First-principles data

HSE06 gives NaC2O2 (space group C2/m) a computed E_g (direct) of 3.780 eV.
HSE06 gives MgCd2PClI2 (space group Pm) a computed E_g of 2.37 eV.
HSE06 gives TaNi (space group P4/nmm) a computed E_g of 0.00 eV.
PET-OMat-S (machine-learned potential) gives NiSi (space group P4/nmm) (on the lattice of PdSi) a lowest zone-centre optic mode frequency (negative when imaginary) of 111.2 cm⁻¹.
HSE06 gives the Mg-Au-In compound Mg4AuIn (space group I422) a lowest zone-centre optic mode frequency (negative when imaginary) of 69.32 cm⁻¹.
r2SCAN predicts that ordered Hg0.125Zn0.875Te (space group P3m1) has a hole effective mass (harmonic mean over directions) of 0.302 m_0.
PET-OMat-S (machine-learned potential) predicts that the Ba-Eu-Mg compound BaEu4Mg (space group P4/mmm) (remark: without LO-TO splitting) has a highest phonon wavenumber at q = 0 (without LO–TO splitting) of 172 cm⁻¹.
HISS gives ordered Ga0.8Al0.2As0.4P0.6 (space group Imm2) a volume of 21.0 A^3/atom.
SCAN+rVV10 predicts that ordered SiSe1.5S0.5 (space group P21) has a hole effective mass (harmonic mean over directions) of 1.296 m_0 and a formation energy referenced to the P21/c phases of SiS2 and SiSe2 of 2.578 meV/atom.
SOGGA gives the tungsten aluminum selenide WAlSe4 (space group Cmmm) a volume of 21.6 A^3/atom.
DD-r2SCANH predicts that Bi2OS2 (space group C2/m) has a computed E_g of 2.23 eV. Measurements on Bi2OS2 (tetragonal layered, CeOBiS2 type, P4/nmm) find a band gap of 0.99 eV (powder, diffuse reflectance).
r2SCAN predicts that the Sc-Ti-Pt-Al compound ScTiPt4Al2 (space group P4/mmm) has a crystal density of 12.31 g/cc, an avg. NN distance r_NN of 2.698 Å, an a of 4.361 Å, a lattice parameter c of 6.576 Å and a mean Pt-site bond distance (CN = 14) of 2.912 Å.
PET-MAD-S 1.6 (machine-learned potential) gives the tantalum vanadium silicide TaVSi4 (space group Cm) a lowest zone-centre optic mode frequency (negative when imaginary) of 132.5 cm⁻¹.
GW (G₀W₀@HSE06) gives Na2BiSbSe4 (space group P2/m) a computed E_g of 1.56 eV.
LDA (VWN) gives the La-Rh-Ni-Ga compound LaRhNiGa2 (space group I-4m2) an average DOS within approximately ±0.2 eV of the Fermi level of 0.740 states/eV per atom.
SCAN+rVV10 gives LaAuZnP2 (space group P3m1) a computed E_g of 0.00 eV.
PBEsol predicts that Ba4PbO5 (space group I4) has a lowest zone-centre optic mode frequency (negative when imaginary) of -53.12 cm⁻¹, a ⟨ε_∞⟩ of 5.014, a n_∞ (orientational average) of 2.239 and a birefringence (n_e − n_o) of -0.052.
optB88-vdW predicts that the Nb-Pt compound NbPt3 (space group P4/mmm) has an average DOS within approximately ±0.2 eV of the Fermi level of 0.842 states/eV per atom and an average Fermi velocity of 5.220 10⁵ m/s.
PBEsol gives BN (space group F-43m) (+0.5% biaxial strain in the (111) plane) a volume of 5.9 A^3/atom. Experiment gives unstrained BN (F-43m) a volume of 5.91 Å³/atom (diffraction).
r2SCAN predicts that ordered MgHfAs0.5P1.5 (space group Pm) has a volume of 19.2 A^3/atom.
HSE06 gives Ba2Ir2RhAuB4 (space group C222) a formation energy from the elements of -0.36 eV atom⁻¹.
HSE06 predicts that YAgSi (space group P-62m) has a computed E_g of 0.00 eV.
LDA gives Al4N2PAs (space group P-42m) an average DOS within approximately ±0.2 eV of the Fermi level of 0.169 states/eV per atom.
r2SCAN predicts that CsLi2SbBr6 (space group R-3) has a crystal density of 3.393 g/cc, an avg. NN distance r_NN of 2.833 Å, an a of 6.952 Å, a lattice parameter c of 26.24 Å and a mean Sb-site bond distance (CN = 6) of 2.816 Å.
AM05 predicts that the Hf-Au-Ag compound HfAuAg (space group I4mm) has an average DOS within approximately ±0.2 eV of the Fermi level of 0.508 states/eV per atom and an average Fermi velocity of 2.349 10⁵ m/s.
r2SCAN gives ordered In0.5Al0.5P0.25As0.75 (space group R3m) (remark: without LO-TO splitting) a highest phonon wavenumber at q = 0 (without LO–TO splitting) of 423 cm⁻¹.
HSE06 gives the magnesium yttrium silicide Mg2YSi2 (space group P4/mmm) (-0.8% biaxial strain in the (001) plane) (remark: without LO-TO splitting) a highest phonon wavenumber at q = 0 (without LO–TO splitting) of 488 cm⁻¹.
optPBE-vdW predicts that Al2PSb (space group P-4m2) (+1% biaxial strain in the (110) plane) has a strain energy of 1.494 meV/atom and an avg. in-plane stress (+ = tension) of 0.956 GPa.
HSE06 gives the barium silver tin oxide BaAg2SnO4 (space group I222) a volume of 16.8 A^3/atom.
PBEsol predicts that the titanium molybdenum zirconium nitride Ti2MoZr6N3 (space group C2/m) (-3% uniaxial strain along [010]) has a computed E_g of 0.00 eV.
r2SCAN predicts that MgGa2GeN4 (space group I-42m) has a volume of 11.6 A^3/atom.
PBEsol gives the Ca-Ag-In compound CaAgIn (space group I4/mmm) (on the lattice of CaMgIn) a ρ(300 K) of 32.6 μΩ-cm.